Simulation summary

Experiment gives As3RbZn4 (P4/mmm) a volume of 22.52 Å³/atom (200 K, diffraction). Calculations on As₃RbZn₄ in P6₃/mmc with r2SCAN+rVV10 yield a V/N of 22.4 Å^3/atom.
Calculations on Be₂MnPt in Fm3̄m with PBE yield a V/N of 10.9 Å^3/atom.
Calculations on La3ScSe6 in R-3c with r2SCAN+rVV10 yield a V/N of 26.2 Å^3/atom.
Calculations on Br₆Cs₂CuIn in Fm3̄m with r²SCAN yield a V/N of 31.5 Å^3/atom.